rhombohedral Al4C3 [R-3m], neutral Al vacancy (V_Al) (site 2 of 2), 28-atom supercell by HSE03 (remark: doubtful) => net spin magnetization integrated over the cell 0.250 μ_B, maximum atom-resolved spin moment 0.045 μ_B
Au [Fm-3m], (111) surface, 9.3 Å film by PBE+SOC => theoretical energy gap 0.0 eV; vs measured: bulk Au (Fm-3m): band gap = 0 eV (a metal, no gap)
InBNAs [P3m1] by DFT-PBEsol => volume per atom 15 Å3/atom
In3GaSe3S [Pm] by r2SCAN+D3(BJ) => E_form -0.7 eV/atom
SiO2 [Pna21], (010) face, 14.1 Å thick film by HSE06@PBE => VBM depth below vacuum 9.4 eV; vs measured: SiO2 (amorphous): ionisation energy = 9.4 eV
W2Mo5 [C2/m], Ta substitutional on Mo (Ta_Mo) (site 3 of 3), 1 out of 20 by DFT-r2SCAN (remark: doubtful: it includes the strain energy of another functional's geometry) => energy of substitution -0.6 eV
Ga2Al3Sb4As [R3m], (11-20) face, 4.3 Å thick film by DFT-PBE => theoretical energy gap 1.3 eV
TiMoGe2Si2 [F222] by SevenNet-0 (machine-learned potential) => bulk modulus B 159 GPa
TiSSe [P3m1], 2D sheet, 1-layer slab by DFT (LDA) => vacuum work function 5.7 eV
Al3As2Sb [P3m1], neutral Al vacancy (next to 4 As), 24-atom cell, from the pure elements by MS2 (remark: doubtful: it includes the strain energy of another functional's geometry) => formation enthalpy 4.2 eV
ScAlO3 [R3], Ti substituting for Sc (site 2 of 2), 1 in 8 by WC => net spin magnetization integrated over the cell 1 μ_B, maximum atom-resolved spin moment 0.723 μ_B
Hf2Ti4C3N3 [Cm] by r2SCAN+rVV10 => average DOS within approximately ±0.4 eV of the Fermi level 0.295 states/eV per atom